Formula	Symmetry	System	Method	Result	experiment
CsCuP₂S₆	I4/mcm, #140	NM calculation	r²SCAN	volume per atom 33 Å³ per atom	-
K₆Li₅TlBa₅Zn₆GeF₃₆	Cm, #8	-	G0W0 with spin-orbit coupling	calculated bandgap energy 6.8 eV	-
CaMn₇O₁₂	Im3̄, #204	-	r²SCAN	volume per atom 10 Å³ per atom	CaMn7O12 (R-3): volume 9.98 Å³/atom (diffraction)
ordered Mg₀.₂₅Zn₀.₇₅O(110) surface	P4̄3m, #215	-	r²SCAN	specific surface energy 1.2 J/m2	-